We ran HSE06 on orthorhombic GaFeO3 and found that its calculated smallest direct gap is 3.86 eV, its ρ is 5.54 g/cm^3 and its E_compound − E_competing phases is 9 meV/atom. In the lab, it shows a density of 5.53 g/cm³ (orthorhombic, single crystal, X-ray density, Ga(2-x)Fe(x)O3 with x near 1, X-ray diffraction). In the lab, GaFeO3 (rhombohedral, R3c) shows a band gap of 2.26 eV (film, nanostructure, UV-vis absorption).
We ran HSE06 on Hg2MgSe3 (space group #44) and found that its ΔH_f is -0.68 eV atom⁻¹.
We ran HSE06 on Ag3(CO3)2 (space group P-1) and found that its mean atomic volume is 15.1 Å³ per atom.
We ran r2SCANh on SrCa23Ti4O32 (space group Cmmm) and found that its ΔH_f is -3.28 eV atom⁻¹.
When ScFeO3 (space group #62) is calculated with r2SCAN, the ρ is 4.83 g/cm^3, the E_compound − E_competing phases is 55 meV/atom and the cohesive energy is 6.16 eV atom⁻¹.
When Ta5Ge3 (space group #140) is calculated with r2SCAN, the E_form of the lowest-energy stoichiometric antisite pair is 3.63 eV.
We ran r2SCAN on ScTbS3(100) surface (space group #62) and found that its specific surface energy is 0.85 J/m^2.
When ZnMg2Te3(010) surface (space group #9) is calculated with r2SCAN+rVV10, the semi-local DFT electron affinity (EA) is 3.32 eV and the semilocal IP is 5.92 eV.